Within r²SCAN+rVV10, Ru on the Co site in D019 MoCo3 (site fraction 1/18) is found to have a density of states within about 0.4 eV of the Fermi energy of 0.691 states/eV per atom, a spin polarisation near the Fermi level of 1.25 %, a net spin magnetisation per cell of 9.663 μB and a maximum site-projected spin moment of 1.000 μB.
HfZr3C3N (R3m) was studied in DFT-PBEsol, where its density of states within about 0.4 eV of the Fermi energy equals 0.182 states/eV per atom.
Within DFT-r2SCAN, the (111) facet of vacancy-ordered double perovskite cesium platinum iodide (thickness t = 6.5 Å) is found to have an avg. NN distance rNN of 2.977 Å, a distance between the top and bottom atomic planes of the slab of 3.137 Å and a smallest interatomic separation of 2.702 Å.
The (010) facet of TiIrO4 (Cmmm, orthorhombic) (thickness t = 12.9 Å) was studied in DFT-r2SCAN, where its surface energy σ equals 1.05 J/m².
Within DFT-PBE, a 2D slab of bismuth telluride is found to have an electron affinity χ of 4.27 eV.
CuIn2S4 (Fd-3m, cubic) was studied in DFT (LDA), where its volume equals 19.9 Å³/atom.
The (110) facet of HfPdBi (I4mm, tetragonal) (thickness t = 14.3 Å) was studied in DFT-PBE, where its work function Φ equals 3.94 eV.
The (010) facet of TiNiS2 (Imm2, orthorhombic) (thickness t = 5.6 Å) was studied in DFT-r2SCAN (remark: doubtful: it includes the strain energy of another functional's geometry), where its surface energy σ equals 1.83 J/m².
The (010) facet of PbHfS3 (Pnma, orthorhombic) (thickness t = 3.8 Å) was studied in HSE06@PBE, where its electron affinity χ equals 3.63 eV.
Within DFT-r2SCAN, the neutral Se vacancy in Bi4Te2Se (R-3m, rhombohedral) (28-atom supercell) is found to have a theoretical HOMO-LUMO gap of 0.000 eV.
Within rev-vdW-DF2, a sheet of WMoS3Se (Cm) (1 layer) (remark: doubtful) is found to have a VBM depth below vacuum of 6.06 eV.
A sheet of MoSeTe (P-3m1) (2 layers) was studied in rev-vdW-DF2, where its electron affinity χ equals 4.59 eV.
C on the N site (next to 3 Ge) in Ge3Si3N8 (P-6, hexagonal) (site fraction 1/16) was studied in DFT-PBEsol, where its unit cell dimension a equals 7.887 Å, its unit-cell edge length c equals 2.986 Å, its average of the 3 shortest interatomic distances from the doping site equals 1.890 Å and its lattice volume change on a per-atom basis equals 1.141 %.
In on the Sn site in α-tin monoxide (P4/nmm, tetragonal) (site fraction 1/16) was studied in PBE+D3(BJ), where its unit cell dimension a equals 3.820 Å, its unit-cell edge length c equals 4.741 Å, its average of the 4 shortest interatomic distances from the doping site equals 2.343 Å and its lattice volume change on a per-atom basis equals -1.102 %.
Experimentally, AuCl (I41/amd) has a = 6.734, c = 8.674 Å (single crystal) and a density of 7.6 g/cm³. AuCl (I41/amd) was studied in DFT-PBEsol, where its unit cell dimension a equals 6.851 Å, its unit-cell edge length c equals 8.429 Å, its crystal density equals 7.804 g/cm³, its avg. NN distance rNN equals 2.289 Å and its average distance from Cl to its 2 nearest neighbors equals 2.289 Å.
The (100) facet of PtNiGe2 (Pmn2_1, orthorhombic) (thickness t = 5.4 Å) was studied in DFT-PBEsol, where its density of states within about 0.4 eV of the Fermi energy equals 0.524 states/eV per atom.
P on the Si site (site 4 of 5) in Sn3Si5 (R3m, rhombohedral) (+1.6% biaxial strain in the (0001) plane, 1/20 doping) was studied in DFT (LDA), where its unit cell dimension a equals 4.182 Å, its unit-cell edge length c equals 39.76 Å, its average of the 4 shortest interatomic distances from the doping site equals 2.462 Å and its lattice volume change on a per-atom basis equals -0.596 %.
Within DFT-r2SCAN, a 2D slab of Mo4S6TeSe is found to have an avg. NN distance rNN of 2.437 Å, a z_max − z_min of the atomic positions of 3.736 Å, a unit cell dimension a of 3.246 Å, a b-axis lattice constant of 11.19 Å, an average distance from Se to its 3 nearest neighbors of 2.539 Å and an average distance from Te to its 3 nearest neighbors of 2.718 Å.
Sn on the Hf site in Hf2CN (R-3m, rhombohedral) (dopant: Sn, 25%) was studied in DFT-PBEsol, where its density of states within about 0.4 eV of the Fermi energy equals 0.064 states/eV per atom.
The (100) facet of Au2SnTe3 (Imm2, orthorhombic) (thickness t = 6.8 Å) was studied in DFT-PBE, where its work function Φ equals 4.44 eV.
Within PBE+D3(BJ), a 2D slab of 1T-PtSSe (5 monolayers) (remark: doubtful) is found to have a work function Φ of 4.36 eV.
Cu2HgZn (Pmmm, orthorhombic) was studied in PW91, where its density of states within about 0.2 eV of the Fermi energy equals 0.237 states/eV per atom and its average electron speed at the Fermi level equals 12.19 10⁵ m/s.
Within DFT (LDA), ZnCdIn4O8 (F-43m, cubic) is found to have a bulk modulus K of 155 GPa.
A sheet of CdCl2 (P-4m2) (1 layer) was studied in PBE+D3(BJ), where its formation energy per atom equals -1.07 eV/atom.
Within DFT-r2SCAN, Sr2NbTiO6 (P4/mmm, tetragonal) is found to have a density of states within about 0.4 eV of the Fermi energy of 0.209 states/eV per atom.
Ga2AlP2As (Cm, monoclinic) was studied in DFT-PBEsol, where its volume equals 21.0 Å³/atom.
A 2D slab of W2S3Se (Cm, monoclinic) (2 monolayers) was studied in DFT-HSE06 (remark: doubtful), where its VBM depth below vacuum equals 5.17 eV.
The neutral O interstitial in PdNi3Si4 (P2_1/m, monoclinic) (32 atoms per supercell, pure elements as reference) was studied in DFT-PBE, where its ΔEf equals 0.75 eV.
HfZrN2 (P4/mmm, tetragonal) was studied in DFT-PBEsol, where its unit cell dimension a equals 3.198 Å and its unit-cell edge length c equals 4.527 Å.
N on the S site (next to 1 Hg and 3 Zn) in MgHgZn2S4 (P3m1, trigonal) (dopant: N, 6.25%) was studied in DFT-PBEsol (remark: doubtful: the moment doesn't fit the electron count, so bands are partly filled on this k-mesh), where its net spin magnetisation per cell equals 0.554 μB and its maximum site-projected spin moment equals 0.064 μB.
Within r²SCAN+D3(BJ), Bi substituting for Te in Cd2SeTe (P3m1) (1 in 9) is found to have a maximum site-projected spin moment of 0.358 μB.
Within DFT-PBE, Zn on the Al site (4-fold site) in Pt2TiAl6 (C2/m, monoclinic) (site fraction 1/24) is found to have a substitutional energy of 0.75 eV.